Computed values

Task: estimate the hybrid DFT (HSE06) result for K₂NaIrH₆ [Fm3̄m].
Answer: volume 13.0 Å³/atom

Q: What does PET-MAD-S 1.6 (machine-learned potential) give for Y2Sb [P4/nmm]?
A: The volume is 28.5 Å³/atom.

Task: estimate the SG4 result for ZrTiV₄N₂ [Imma].
Answer: volume 12.2 Å³/atom

Experiment gives CdTe (F-43m) a volume of 34.01 Å³/atom (diffraction).
Q: What does HSEsol give for wurtzite CdTe [P6₃mc]?
A: The volume is 34.0 Å³/atom.

Q: What does hybrid DFT (HSE06) give for YSeS [P1]?
A: The volume is 24.7 Å³/atom.

Task: estimate the DFT (r2SCAN) result for MnSc₂FeO₆ [R3̄] (remark: not the ground state).
Answer: volume 10.7 Å³/atom

Q: What does hybrid DFT (HSE06) give for Tl₂PdClBr₃ [Amm2]?
A: The volume is 35.2 Å³/atom.

Q: What does MACE-MPA-0 (machine-learned potential) give for MoWAu₄ [Amm2]?
A: The volume is 16.8 Å³/atom.

Task: estimate the DFT (PBEsol) result for CoCuAu₂In₂ [C2/m].
Answer: volume 18.3 Å³/atom

Task: estimate the SevenNet-0 (machine-learned potential) result for TaCo₂In [Fm3̄m].
Answer: volume 14.7 Å³/atom

Task: estimate the MACE-MPA-0 (machine-learned potential) result for MnNi₆Al [P4/mmm].
Answer: volume 11.4 Å³/atom

Q: What does DFT (PBEsol) give for SrMg2Sn2 [P4/nmm]?
A: The volume is 27.3 Å³/atom.

Q: What does PET-OMat-S (machine-learned potential) give for Nb₂VMo [F4̄3m]?
A: The volume is 16.4 Å³/atom.

Task: estimate the GFN1-xTB (tight binding) result for CSi3 [Cmme].
Answer: volume 17.5 Å³/atom

Q: What does PET-OMat-S+D3(BJ) (machine-learned potential) give for Bi₆Se₄S₂Te₃ [Cm]?
A: The volume is 29.4 Å³/atom.

Task: estimate the DFT (PBEsol) result for Sc₂HfIr₂ [P3̄m1].
Answer: volume 19.3 Å³/atom